vdW-DF-cx run on Sn₂TaSb₃O₁₂ in P1 finished: theoretical bandgap = 0.5 eV
r²SCAN run on ordered CdS₀.₅Te₀.₅ in Pmn2₁, P = 1.5 GPa finished: theoretical bandgap = 0.9 eV
r²SCAN run on cubic titanium trialuminide finished: theoretical bandgap = 0.0 eV [expt.: TiAl3 (phase not stated): band gap = 0 eV (metallic, no gap)]
evGW0@PBEsol run on B₂AsSb in P-4m2, sheared by +1.5% between the [100] and [001] axes finished: theoretical bandgap = 1.3 eV
HSE12s run on SrNi₂As₂ in I4/mmm finished: theoretical bandgap = 0.0 eV [expt.: band gap = 0 eV (a metal, no gap)]
HSE run on LiIn2SbS2 in I-4m2 finished: theoretical bandgap = 0.7 eV
r²SCAN+SOC run on RuAl₃ in C2/c finished: theoretical bandgap = 0.0 eV
HISS+SOC run on In₃AlAs₂P₂ in Cmm2 finished: theoretical bandgap = 1.8 eV
rSCAN run on PtCoO₂ delafossite, P = 10 GPa finished: theoretical bandgap = 0.0 eV [expt.: PtCoO2 (delafossite 3R, R-3m) at ambient pressure: band gap = 0 eV (metallic, no gap)]
GGA-PBEsol run on Sb₃AlNAs₃ in Cm finished: theoretical bandgap = 0.0 eV
HSE run on α-lithium oxide, +2.4% biaxial strain parallel to (110), zero out-of-plane strain finished: theoretical bandgap = 6.5 eV [expt.: unstrained Li2O (Fm-3m): band gap = 8.0 eV (single crystal)]
HSE run on SnPbGe₂Si₈ in P1 finished: theoretical bandgap = 0.7 eV
HISS+SOC run on Mg2ScPd2 in C2/m, +1.6% uniaxial strain along [001], other dimensions held (remark: doubtful: it relaxed to a cell whose proportions differ from the given one's by over 8%) finished: theoretical bandgap = 0.0 eV
vdW-DF-C09 run on rhombohedral lanthanum ferrite, ε_biax = -2.4% in the (0001) plane finished: theoretical bandgap = 0.0 eV
HISS+SOC run on Sc3Co6In2Ga in C2/m finished: theoretical bandgap = 0.0 eV
HSE run on CsErS₂ in R-3m, +2.4% biaxial strain parallel to (0001), zero out-of-plane strain (remark: doubtful: the run may have ended in a false, metastable or unconverged electronic or spin state) finished: theoretical bandgap = 0.7 eV
MN12-SX run on Cs2PtF4Cl2 in I4/mmm, -1% uniaxial strain along [001] finished: theoretical bandgap = 3.8 eV
GGA-PBEsol run on Ag₂UO₄ in I4/mmm finished: theoretical bandgap = 0.7 eV
HSE06+D3 run on Sr₂TeI₂ in P-3m1, ε_biax = -1% in the (0001) plane finished: theoretical bandgap = 3.5 eV
HSE run on In₅B₂AsSb₆ in R3m finished: theoretical bandgap = 0.0 eV
r²SCAN50 run on CsGaSe2 in C2/c, at 0.5 GPa finished: theoretical bandgap = 6.0 eV
HSE run on ScAsO4 in I41/a finished: theoretical bandgap = 5.7 eV
GW (G0W0 from PBEsol) run on AgGaSTe in I2₁2₁2₁, using the AgInSTe cell parameters finished: theoretical bandgap = 0.9 eV
r²SCAN run on Hf₂ScCu₃Al₆ in C2/m finished: theoretical bandgap = 0.0 eV
HSE run on ordered Sc₀.₅In₀.₅N in P-4m2, uniaxially strained by +1.5% along [001] finished: theoretical bandgap = 2.3 eV
DD-r²SCANH run on Sr2PbO4-type cadmium stannate, ε_biax = -1.2% in the (100) plane finished: theoretical bandgap = 2.9 eV
DFT-LDA run on LaYO₃ (lanthanum yttrium oxide) in P-3m1, uniaxially strained by +2% along [0001] finished: theoretical bandgap = 3.9 eV
DFT-LDA run on RbN3 in P4/mmm finished: theoretical bandgap = 3.7 eV
TASK run on Sc₂S₃ (scandium(III) sulfide) in C2/m finished: theoretical bandgap = 1.9 eV [expt.: Sc2S3 (Fddd): band gap = 2.53 eV (powder, diffuse reflection spectroscopy)]
DFT-LDA run on TeSe₂ in C2/m, uniaxially strained by +2% along [001] (remark: doubtful: the gap is so narrow that the bands may be crossed or inverted) finished: theoretical bandgap = 0.1 eV
GGA-PBEsol run on rock-salt SnTe in Fm-3m, +2% biaxial strain in the (111) plane finished: theoretical bandgap = 0.0 eV [expt.: unstrained SnTe (NaCl type, Fm-3m): band gap = 0.3 eV]
optPBE-vdW run on NbAl in P213, on the lattice of NbSn finished: theoretical bandgap = 0.0 eV